Simulation summary

According to PBE, θ-Ga$_{2}$Cu has a mean atomic volume of 16.0 Å³ per atom. Experiment gives it a volume of 15.59 Å³/atom (diffraction).